DFT results

Mg3PAs (Pmm2, #25), +3% biaxial strain in the (010) plane, other dimensions held by PBEsol -> computed band gap 1.03 eV
HfCoNiSi2 (I-4m2, #119), -2.4% biaxial strain in the (001) plane, other dimensions held by r2SCAN -> computed band gap 0.00 eV
Ge8Se7Te (C2/m) by rev-vdW-DF2 -> computed band gap 0.00 eV
Sr3HfZrO7 (I4mm, #107), on the lattice of Sr3HfTiO7 by PBE -> computed band gap 3.41 eV
ordered Sn0.5Si0.5O2 (I-4, #82), -0.5% biaxial strain in the (110) plane by PBEsol -> computed band gap 3.25 eV
LaYAl2O6 (I-42m, #121), +2.4% biaxial strain in the (001) plane, other dimensions held by HSE06@PBE -> computed band gap 5.53 eV
ordered In0.5Ga0.5P0.5As0.5 (I212121, #24), -1.5% uniaxial strain along [010] by TPSS -> computed band gap 0.55 eV
Pb4SSeTe2 (Pm), at 0.5 GPa by PBEsol -> computed band gap 0.60 eV
ordered Ba0.5Sr0.5HfO3 (P4/mmm, #123), +3% biaxial strain in the (001) plane, other dimensions held by HSE06@PBE -> computed band gap 5.22 eV
GeSb2Se4, sheet by r2SCAN -> computed band gap 0.22 eV
ordered In0.5Al0.5P0.5Sb0.5 (Pmm2, #25), +1.5% shear strain between [010] and [100] by GW (G0W0@PBE) -> computed band gap 0.58 eV
Ti3VO8 (Cm, #8) by r2SCAN -> computed band gap 0.82 eV
CuAlAsCl (R3m), +2.4% biaxial strain in the (0001) plane by HSE03 -> computed band gap 2.19 eV
CsRbPb2I6 (P4/mmm), at 6 GPa by PBE -> computed band gap 0.57 eV
monoclinic HfO2 (P21/c), +1.8% shear strain between [001] and [010] by PBE0@PBE -> computed band gap 6.60 eV [measured: unstrained HfO2 (monoclinic, P21/c): band gap 5.8 eV]
Pb2SbNbO6 (Amm2, #38), +2.4% biaxial strain in the (001) plane by HSE06@PBE -> computed band gap 2.78 eV
MnP-type PtGe (Pnma), +1% biaxial strain in the (001) plane by PBEsol -> computed band gap 0.00 eV [measured: unstrained PtGe (B31, Pnma): band gap 0 eV (a metal, no gap)]
ordered PbZr0.5Ti0.5O3 (R3m, #160) by HSE06 -> computed band gap 4.03 eV
Ba3In2O6 (I4/mmm, #139) by r2SCAN -> computed band gap 1.38 eV [measured: band gap 2.8 eV (tetragonal, powder)]
HfSiO4 (F-43m), at 1.5 GPa by PBEsol -> computed band gap 4.98 eV [measured: HfSiO4 (amorphous) at ambient pressure: band gap 6.0 eV]
ordered In0.75Al0.25N (Pm, #6) by PBEsol+D3(BJ) -> computed band gap 0.46 eV
LuRu3Si2 (P6/mmm, #191) by rVV10 -> computed band gap 0.00 eV
HfTa2MoC4 (R3m, #160) by LDA -> computed band gap 0.00 eV
ordered MnHg0.5Cd0.5 (Fm-3m, #225), +2.4% uniaxial strain along [111], other dimensions held by PBE -> computed band gap 0.00 eV
K5AgS3 (P-62m, #189), on the lattice of K5AgSe3 by PBEsol -> computed band gap 1.00 eV
Sc2YGaSiO8 (Cm, #8) by PBE0 -> computed band gap 5.80 eV
ordered GeS0.5Se0.25Te0.25 (Pm, #6), -1% biaxial strain in the (001) plane by GW (G0W0@PBE) -> computed band gap 0.70 eV
Zn3InAlO6 (R3m, #160), +0.5% biaxial strain in the (0001) plane by HSEsol -> computed band gap 2.98 eV
D023 hafnium trialuminide, +3% biaxial strain in the (110) plane, other dimensions held by TPSS -> computed band gap 0.00 eV [measured: unstrained HfAl3 (I4/mmm): band gap 0 eV (metallic, no gap)]
ordered Sn0.75Ge0.25O (Cm, #8) by HSE06@PBE -> computed band gap 2.15 eV
ordered Ge0.25Si0.75O2 (C2/m, #12), +1.5% biaxial strain in the (100) plane by PBE0@PBE -> computed band gap 5.99 eV
wurtzite ZnSe (P63mc), +2.4% biaxial strain in the (10-10) plane, other dimensions held by HSE06@PBE -> computed band gap 1.85 eV [measured: unstrained ZnSe (wurtzite, P63mc): band gap 2.8 eV (300 K, direct)]